Simulation summary

HSEsol run on GeC7 (space group #215), biaxially strained by +0.5% in the (001) plane finished: calculated smallest direct gap = 3.294 eV
WC run on ZnTe (space group P6422), +2.25% biaxial strain in the (0001) plane (remark: doubtful: the gap is so narrow that the bands may be crossed or inverted) finished: calculated smallest direct gap = 0.019 eV [expt.: unstrained ZnTe (cubic, F-43m): band gap = 2.26 eV (300 K)]
LDA run on GeSi4 (space group R3m), +3% uniaxial strain along [0001] finished: calculated smallest direct gap = 1.383 eV
PBE run on M'-LuTaO4 (space group P2/c), +2% uniaxial strain along [010], other dimensions held finished: calculated smallest direct gap = 4.464 eV
PBEsol run on vacancy-ordered double perovskite Rb2SnBr6 (space group #225) finished: calculated smallest direct gap = 1.127 eV
PBEsol+SOC run on HfZr3O8 (space group #115), under biaxial strain of -2.4% in the (001) plane, other dimensions fixed finished: calculated smallest direct gap = 4.237 eV
HSE06@PBE run on GaAlO3 (space group R-3) finished: calculated smallest direct gap = 5.560 eV [expt.: GaAlO3 (alloy, R-3c): band gap = 6.45 eV (film, XPS energy-loss onset)]
TPSS run on B4N3P (space group Cm), +1.2% shear strain between [010] and [100] finished: calculated smallest direct gap = 2.211 eV